First-principles data

Hg3Cd4Te6I2 in P3m1 | DFT-r2SCAN | volume 36.7 Å³ per atom
MoY₂O₆ in Ccce | r2SCAN+rVV10 | volume 12.7 Å³ per atom [experimental value: MoY2O6 (C2/c): volume 12.70 Å³/atom (diffraction)]
ordered HfNbMn₃Ga₀.₅Al₀.₅ in P3̄m1 | DFT-r2SCAN | volume 15.5 Å³ per atom
Bi₂Ge₂S₅ in Pnma | r2SCAN+rVV10 | volume 23.3 Å³ per atom